Calculated properties

PtZrSi in Pnma (biaxial ε∥ = +3%, (001) plane) was studied in r2SCAN+D3(BJ) (remark: without LO-TO splitting), where its top optical phonon equals 378 cm-1. Al4Se3S in P3m1 (-1% biaxial strain in the (0001) plane) was studied in PET-OMAD-S+D3(BJ) (machine-learned potential) (remark: without LO-TO splitting), where its top optical phonon equals 475 cm-1. Fe2KSb2 in I4/mmm was studied in MACE-MPA-0 (machine-learned potential) (remark: without LO-TO splitting), where its top optical phonon equals 191 cm-1. Mn6AgZnN2 in P4/mmm was studied in SevenNet-0 (machine-learned potential) (remark: without LO-TO splitting), where its top optical phonon equals 555 cm-1. K2TaNbO6 in P4/mmm (+1% biaxial strain in the (001) plane) was studied in DFT-PBEsol (remark: without LO-TO splitting), where its top optical phonon equals 829 cm-1. Within DFT-PBE, GaBiO3 in I4/mcm (remark: without LO-TO splitting) is found to have a top optical phonon of 670 cm-1. Within DFT-PBE, SiSn in P3m1 (remark: without LO-TO splitting) is found to have a top optical phonon of 435 cm-1. Within PET-MAD-S 1.6 (machine-learned potential), ordered Cd0.5Zn0.5Te in P3m1 (remark: without LO-TO splitting) is found to have a top optical phonon of 174 cm-1. CdSrAsCl in Pmm2 was studied in SevenNet-l3i5+D3(BJ) (machine-learned potential) (remark: doubtful; without LO-TO splitting), where its top optical phonon equals 191 cm-1. ordered AgCl0.5Br0.5 in P4/nmm was studied in GFN1-xTB (tight binding) (remark: without LO-TO splitting), where its top optical phonon equals 200 cm-1. An atomically thin sheet of PtSnSe2S2 was studied in DFT-PBE (remark: without LO-TO splitting), where its top optical phonon equals 321 cm-1. TiZrPb2O6 in Imm2 was studied in SevenNet-l3i5+D3(BJ) (machine-learned potential) (remark: without LO-TO splitting), where its top optical phonon equals 794 cm-1. Within AM05, L12 Co3Nb (biaxial ε∥ = -3%, (001) plane) (remark: without LO-TO splitting) is found to have a top optical phonon of 300 cm-1. Within PBE+D3(BJ), zinc-blende MgS (remark: without LO-TO splitting) is found to have a top optical phonon of 343 cm-1. As measured, MgS (Fm-3m) has a highest zone-centre phonon of 240 cm⁻¹ (infrared spectroscopy). Within DFT (LDA), wurtzite GaSb in P63mc (remark: without LO-TO splitting) is found to have a top optical phonon of 231 cm-1. In experiments on GaSb (F-43m), the highest zone-centre phonon is 226 cm⁻¹ (by Raman scattering, on a bulk sample). NaAu2 in Fd-3m (-0.5% biaxial strain in the (001) plane) was studied in PET-MAD-S 1.6 (machine-learned potential) (remark: without LO-TO splitting), where its top optical phonon equals 200 cm-1.